Calculations on Co2PtSi6 (#71) with DFT (PBEsol) yield a DOS within ~0.2 eV of E_F of 0.300 states/eV per atom.
Calculations on SiGa (I-4m2) with PET-OMat-S (machine-learned potential) yield a cell volume per atom of 17.2 Å3/atom.
With DFT-LDA, we obtain for HfSi (Cmmm) a ΔE_f of -0.54 eV/atom. Experimentally, HfSi (Pnma) has a formation enthalpy of -142.26 kJ/mol.
With HSE03, we obtain for Br2CuFV (#10) (at a pressure of 10 GPa) a calculated band gap of 1.87 eV.
With DFT (PBEsol), we obtain for Ba2FeWO6 (Fm-3m) (+1% biaxial strain in the (001) plane) a DOS within ~0.2 eV of E_F of 0.243 states/eV per atom, a spin polarisation near the Fermi level of -100 %, a largest atomic spin magnetic moment of 3.651 μ_B, an E(ε) − E(0) of 1.508 meV/atom and an avg. in-plane stress (+ = tension) of 2.013 GPa. In experiments on unstrained Ba2FeWO6 (I4/m), the ordered moment is 3.49 μB (for Fe, 10 K, neutron powder diffraction).
Calculations on AlCd2InO5 (#194) with DFT (PBEsol) (remark: doubtful: the cell is unstable against strain in DFT) yield a single-crystal elastic constant C11 of 144.8 GPa, a single-crystal elastic constant C12 of 182.8 GPa, a single-crystal elastic constant C13 of 91.14 GPa, a single-crystal elastic constant C33 of 228.9 GPa and a single-crystal elastic constant C44 of 22.32 GPa.
Calculations on As2CoO10Sn2 (#14) with PBE+U yield a largest atomic spin magnetic moment of 2.730 μ_B.
With MACE-MPA-0 (machine-learned potential), we obtain for cadmium telluride (#186) a ΔE_f of -0.49 eV/atom. In experiments on CdTe (F-43m), the formation enthalpy is -24.3 kcal/mol (298 K).